Task: estimate the hybrid DFT (HSE06) result for Mg4Sn3GeAs8 [P1] (-1% uniaxial strain along [001]).
Answer: calculated band gap 1.4 eV

Task: estimate the DFT-LDA result for HfH<sub>2</sub>Te<sub>2</sub> [C2/m].
Answer: calculated band gap 0.0 eV

Q: What does HSEsol give for Ag<sub>8</sub>In<sub>3</sub>Bi [R3m]?
A: The calculated band gap is 0.0 eV.

Task: estimate the evGW@r²SCAN result for SiSn [P3m1].
Answer: calculated band gap 1.0 eV

Q: What does DFT (r2SCAN) give for LuSF [R-3m] (+3.38% shear strain between [0001] and [11-20])?
A: The calculated band gap is 2.7 eV.

Task: estimate the rVV10 result for Ga<sub>2</sub>Te<sub>2</sub>ClBr [P-1] (P-1 order with 50% unlike pairs).
Answer: calculated band gap 0.8 eV

Q: What does TM give for ε-iron (+2% uniaxial strain along [1-100])?
A: The calculated band gap is 0.0 eV.
Measurements on unstrained Fe (phase not stated) find a band gap of 0 eV (a metal, no gap).

Q: What does DFT (r2SCAN) give for Fe6AlGaB [P-6] (spins ferromagnetic)?
A: The calculated band gap is 0.0 eV.

Q: What does HSEsol+SOC give for NiAs-type AlAs [P63/mmc] (+1% uniaxial strain along [0001])?
A: The calculated band gap is 0.0 eV.
Experimentally, unstrained AlAs (F-43m) has a band gap of 2.17 eV (indirect, approximate).

Task: estimate the DFT (PBEsol) result for CrAu<sub>3</sub> [P6<sub>3</sub>/mmc] (spins up-down-up-down).
Answer: calculated band gap 0.0 eV

Q: What does DFT (r2SCAN) give for NaScSe<sub>2</sub> [P3m1] (on the lattice of CuScSe2)?
A: The calculated band gap is 2.1 eV.

Q: What does HSE06+D3 give for InGaS<sub>3</sub> [Cmc2<sub>1</sub>]?
A: The calculated band gap is 2.9 eV.
As measured, InGaS3 (P61) has a band gap of 2.73 eV (imaging spectroscopic ellipsometry).

Q: What does DD-RSH-CAM give for C<sub>4</sub>H<sub>20</sub>Cl<sub>6</sub>Ir<sub>2</sub>O<sub>6</sub> [P-1]?
A: The calculated band gap is 6.2 eV.

Q: What does hybrid DFT (HSE06) give for B2 TiAu (at 7.5 GPa)?
A: The calculated band gap is 0.0 eV.

Task: estimate the evGW@r²SCAN result for alpha-tetrathiafulvalene (C<sub>6</sub>H<sub>4</sub>S<sub>4</sub>).
Answer: calculated band gap 3.6 eV

Q: What does HSE12s give for Co<sub>5</sub>PtPdNi<sub>3</sub> [Amm2]?
A: The calculated band gap is 0.0 eV.